Simulation summary

Q: What does r2SCAN give for O₂Ru₂S₄Sr (C2, No. 5) (+2% biaxial (001) strain at constant perpendicular cell length)?
A: The density of states within about 0.2 eV of the Fermi level is 0.465 states/eV per atom, the energy relative to the unstrained cell is 9.568 meV/atom and the mean in-plane stress, positive in tension is 3.912 GPa.

Q: What does LDA give for Ag₂ZnZr₂ (I4/mmm, No. 139)?
A: The formation energy is -0.16 eV/atom.

Q: What does PBEsol give for Mo₂Ru₄Si₃Ti₃ (I4/mmm, No. 139)?
A: The density of states within about 0.4 eV of the Fermi level is 0.546 states/eV per atom, the shear modulus (Hill average) is 103.0 GPa, the Young's modulus (Hill average) is 271.2 GPa, the highest zone-centre vibration of the computed cell is 396.9 cm⁻¹, the energy of mixing from Ti3MoRu2 and Si3MoRu2 in the P4/mmm structure is -138.0 meV/atom and the Poisson's ratio (Hill average) is 0.316.

Q: What does PBEsol give for AgAu₁₀Zn (C2/m, No. 12)?
A: The longitudinal speed of sound in a polycrystal is 3.397 km/s, the transverse speed of sound in a polycrystal is 1.296 km/s and the elastic Debye temperature is 171.1 K.

Q: What does OFR2 give for CdF₆Pb (R-3, No. 148) ((0001) in-plane biaxial strain of -1.5%)?
A: The volume is 14.9 Å³/atom.

Task: estimate the r2SCAN result for MgTa₂O₆ (magnesium tantalate) (C2/m, No. 12).
Answer: lowest optical phonon at the zone centre (negative if imaginary) -104.5 cm⁻¹ and long-wavelength refractive index (mean over directions) 1.964
Experiment gives MgTa2O6 (P42/mnm) a refractive index of 2.18 (along c, direct focusing in a polarizing microscope).

Task: estimate the HSE06 result for Cd₂Se₄TeZn₃ (Imm2, No. 44).
Answer: theoretical smallest direct gap 1.509 eV

Q: What does HSE06 give for As₂BaHf (P6₃/mmc, No. 194)?
A: The elastic constant C33 is 135.9 GPa, the elastic constant C44 is 53.54 GPa, the Poisson's ratio (Hill average) is 0.244, the longitudinal speed of sound in a polycrystal is 4.123 km/s, the transverse speed of sound in a polycrystal is 2.399 km/s and the elastic Debye temperature is 266.4 K.

Task: estimate the PBEsol result for WInO4 (Cmmm) (+2% biaxial strain in the (001) plane).
Answer: volume 12.3 Å³/atom

Task: estimate the PET-MAD-S 1.6 (machine-learned potential) result for AsGaIn₂Sb₂ (P-4m2, No. 115) (pressure: 8 GPa).
Answer: volume 27.1 Å³/atom

Q: What does PBEsol give for VPd2Pt (P4/mmm) (-0.8% biaxial strain in the (100) plane)?
A: The magnetic moment is 0.30 μB/atom.

Task: estimate the HSE06 result for MgPtPdAu (Pmmm).
Answer: density of states within about 0.2 eV of the Fermi level 0.391 states/eV per atom and mean Fermi velocity 6.854 10⁵ m/s

Q: What does r2SCAN give for Li₃PTe₄ (P-43m, No. 215) (remark: doubtful: two programs disagree under PBEsol)?
A: The mean lattice thermal conductivity at 300 K is 0.754 W/(m K) and the mean lattice thermal conductivity at 300 K with a single isotope of each element is 0.761 W/(m K).

Q: What does SCAN0 give for GeSrTe₂ (R-3m, No. 166) (fixed CaGeTe₂ cell)?
A: The theoretical band gap is 2.85 eV.

Q: What does OFR2 give for MoPt2 (Immm) (-1% uniaxial strain along [010])?
A: The density of states within about 0.2 eV of the Fermi level is 0.618 states/eV per atom, the mean Fermi velocity is 5.236 10⁵ m/s, the energy relative to the unstrained cell is 1.307 meV/atom and the uniaxial stress, positive in tension is -2.716 GPa.

Task: estimate the rVV10 result for C₄FeO₄ (Ibam, No. 72).
Answer: theoretical smallest direct gap 1.914 eV

Q: What does r2SCAN give for FeGe2 (I4/mcm) (-1.6% uniaxial strain along [001])?
A: The density of states within about 0.2 eV of the Fermi level is 0.390 states/eV per atom, the spin polarisation near the Fermi level is -6.99 %, the largest spin moment on one atom is 1.962 μB, the energy relative to the unstrained cell is 2.906 meV/atom and the uniaxial stress, positive in tension is -4.263 GPa.
Experimentally, unstrained FeGe2 (I4/mcm) has an ordered moment of 1.2 μB (for Fe).

Task: estimate the HSE06 result for CrNb₂Zn (P4/mmm, No. 123) (fixed Nb₂MoZn cell).
Answer: theoretical band gap 0.00 eV

Task: estimate the RPA@r²SCAN result for Co₃NbSi₄ (R3, No. 146).
Answer: formation energy -0.23 eV/atom

Q: What does PET-MAD-S 1.6+D3(BJ) (machine-learned potential) give for InS (indium monosulfide) (Pnnm, No. 58) ((001) in-plane biaxial strain of -1.6%)?
A: The energy relative to the unstrained cell is 4.067 meV/atom and the mean in-plane stress, positive in tension is -1.761 GPa.

Q: What does HSE06 give for InAlP2 (P3m1) (-0.75% uniaxial strain along [0001])?
A: The theoretical smallest direct gap is 2.449 eV.
As measured, In0.5Al0.5P (zincblende random alloy, F-43m) has a smallest direct gap of 2.6 eV (film, low-temperature optical absorption).

Q: What does PBEsol give for MgLa2Y (I-4m2)?
A: The formation energy is 0.01 eV/atom.

Q: What does PBEsol give for Hf₄InN₂Zn (P-6m2, No. 187)?
A: The formation energy is -1.09 eV/atom.

Q: What does LDA give for GeMgO₆Sc₂ (P-3m1, No. 164)?
A: The volume is 11.3 Å³/atom.